| Compound | Symmetry | System | Theory | Remark | Result | experiment |
|---|---|---|---|---|---|---|
| MgBaO2 | P3121, No. 152 | - | r²SCAN | - | ρ 4.74 g cm⁻³; formation energy with respect to competing phases 55 meV per atom; atomisation energy per atom 5.17 eV atom⁻¹ | - |
| Mo2Hf | Fd-3m, No. 227 | (111) face | r²SCAN | - | surface energy σ 3.02 J/m² | - |
| AlInZnO4 | Cmcm, No. 63 | - | r²SCAN | - | G 70 GPa; Young's modulus E 185 GPa | - |
| VBa3Se5 | I4/mcm, No. 140 | - | HSE | - | theoretical E_g^SOC 1.24 eV | - |
| GaCuCs2P2 | P42/m, No. 84 | - | r²SCAN | - | net spin moment 0.00 μB/atom | - |
| Ca2LaMg2Ge2O8(AsO4) | I41/acd | - | r²SCAN | - | E_form -2.66 eV atom⁻¹ | - |
| Ru3Ni | P63/mmc, No. 194 | - | r²SCAN | - | net spin moment 0.00 μB/atom | - |
| InNaTe2 | R-3m, No. 166 | - | r2SCAN+rVV10 | - | cell volume per atom 29.7 A^3/atom | InNaTe2 (I4/mcm): volume 31.53 Å³/atom (diffraction) |
| Co7NaF16 | I422, No. 97 | - | r2SCAN+U | - | ρ 4.80 g cm⁻³; density of states at the Fermi level 0.551 per eV per atom | - |
| Cs2GeF6 | Fm-3m, No. 225 | - | evGW0 | - | theoretical electronic band gap 12.01 eV | - |
| Al2BeO4 | R-3, No. 148 | (11-20) face | r²SCAN | - | surface energy σ 1.68 J/m² | - |
| TcHgTl6P8O16F16 | C2/m, No. 12 | - | r2SCAN+rVV10 | the magnetic order is undecided | net spin moment 0.10 μB/atom | - |
| CuLiSi2B12 | R3m, No. 160 | - | r²SCAN | - | E_form -0.01 eV atom⁻¹ | - |
| ZnWB | Cmcm, No. 63 | (010) face | r²SCAN | on (010), next to W and Zn | dissociative adsorption barrier of gas-phase H2 (r2SCAN) 1.11 eV; DFT-r2SCAN transition-state energy for bond cleavage in H2 1.11 eV; adsorption energy ΔE_ads of H2 dissociated into neighboring fragments, calculated with r2SCAN 0.21 eV | - |
| Be3N2 | R-3c, No. 167 | - | HSE | - | theoretical minimum vertical gap between the valence and conduction bands 5.58 eV | Be3N2 (Ia-3): band gap 3.8 eV (film, ellipsometry) |
| SrNaSiTe3 | C2/m, No. 12 | - | r²SCAN | - | E_form -1.04 eV atom⁻¹ | - |